Within MACE-MPA-0+D3(BJ) (machine-learned potential), Te-site P (next to 1 Cd and 3 Mn) in CdMnTe$_2$ (Cm) (1 in every 16 substituted) is found to have a substitution energy of 0.5 eV.
C substituting for N in BN (F-43m) (1 in 27) was studied in GGA-PBEsol (remark: doubtful: the moment doesn't fit the electron count, so bands are partly filled on this k-mesh), where its net spin moment of the cell equals 0.763 μB and its largest spin moment on one atom equals 0.123 μB.
Within PBE+D3(BJ), Zr-site Bi in ZrPtS$_4$ (P3m1) (1 in every 4 substituted) is found to have a substitution energy of 4.9 eV.
Hg$_3$STe$_2$ (P3m1) was studied in PET-OMat-S (machine-learned potential), where its volume equals 34 Å³ per atom.
Mo-site In in ordered W$_{0.5}$Mo$_{0.5}$S$_{0.5}$Se$_{1.5}$ (P3m1) (1 in every 4 substituted) was studied in PBE+D3(BJ), where its lattice constant a equals 3.315 Å, its lattice constant c equals 12.48 Å, its mean distance from the doped site to its 6 nearest neighbours equals 2.626 Å and its change in volume per atom equals 3.384 %.
Within PW91, ScIn$_2$Al$_3$N$_6$ (Cm) is found to have a computed band gap of 1.8 eV.
A sheet of InBiPCl (R3m) (2L) was studied in PBE+D3(BJ) (remark: doubtful), where its work function equals 5.4 eV.
Within rVV10, NbMoTe$_4$ (P$\bar{6}$m2) is found to have a density of states within about 0.4 eV of the Fermi level of 0.474 states/eV per atom.
Within GGA-PBEsol, a EuGe2-type calcium disilicide(11$\bar{2}$0) slab (P$\bar{3}$m1) (t$_{film}$ = 7.7 Å) is found to have a density of states within about 0.2 eV of the Fermi level of 0.368 states/eV per atom.
a Na$_4$OBr$_2$(001) slab (I4/mmm) (t$_{film}$ = 21.8 Å) was studied in DFT-LDA, where its mean distance to the nearest neighbour equals 2.414 Å, its distance between the film's outermost nuclei equals 19.00 Å and its shortest distance between two atoms equals 2.197 Å.
Within GGA-PBEsol, Cl-site S in a sheet of yttrium monochloride (x_S = 5.56%) is found to have a density of states within about 0.4 eV of the Fermi level of 1.101 states/eV per atom.
cubic perovskite calcium titanate was studied in AM05+U, where its shear modulus (Hill average) equals 108.8 GPa, its Young's modulus (Hill average) equals 271.9 GPa, its elastic constant C11 equals 354.8 GPa, its elastic constant C12 equals 94.21 GPa and its elastic constant C44 equals 96.45 GPa. Measurements on CaTiO3 (Pnma) find a shear modulus of 106 GPa (ultrasonic interferometry).
a lithium hexafluorohafnate(11$\bar{2}$0) slab (P$\bar{3}$1m) (t$_{film}$ = 7.5 Å) was studied in GGA-PBE, where its computed smallest direct gap equals 4.520 eV.
Nb-site Hf in ordered LiTa$_{0.5}$Nb$_{0.5}$O$_3$ (R3) (1 in every 4 substituted) was studied in RPBE, where its net spin moment of the cell equals 1 μB and its largest spin moment on one atom equals 0.106 μB.
Within PBE+D3(BJ), a sheet of platinum disulfide (P$\bar{3}$m1) (3L) is found to have an ionization energy of 5.4 eV.
Within PBE0@PBE, the (11-20) surface of Cd2PI (P3m1) (8.7 Å film) is found to have an ionization energy of 6.1 eV.
Ag$_2$PdH$_4$ (I4/mmm) was studied in GGA-PBE, where its formation energy equals 0.2 eV per atom.
Within GGA-PBEsol, the (11-20) surface of HgZrS3 (R-3c) (6.6 Å film) is found to have an ionization energy of 6.0 eV.
Within RPBE, an ordered Hf$_{0.5}$Ti$_{0.5}$Si$_2$(110) slab (F222) (t$_{film}$ = 6.4 Å) is found to have a computed band gap of 0.0 eV.
The (11-20) surface of NaSbSeTe (R3m) (10.6 Å film) was studied in SCAN (remark: doubtful: it includes the strain energy of another functional's geometry), where its surface energy equals 0.4 J/m².
A neutral S vacancy (next to 3 Ta) in MoTaS$_4$ (P$\bar{6}$m2) (relative to the pure elements, supercell of 24 atoms) was studied in PET-OMat-S (machine-learned potential) (remark: doubtful: it includes the strain energy of another functional's geometry), where its formation energy equals 2.6 eV.
Within r²SCAN, TaWS$_4$ (Cm) is found to have a density of states within about 0.2 eV of the Fermi level of 0.370 states/eV per atom.
an aluminum niobate(010) slab (Pbcn) (t$_{film}$ = 11.3 Å) was studied in PBE0, where its computed smallest direct gap equals 5.107 eV.
Within PBE+D3(BJ), α-NaS (P-62m) is found to have a computed smallest direct gap of 1.670 eV.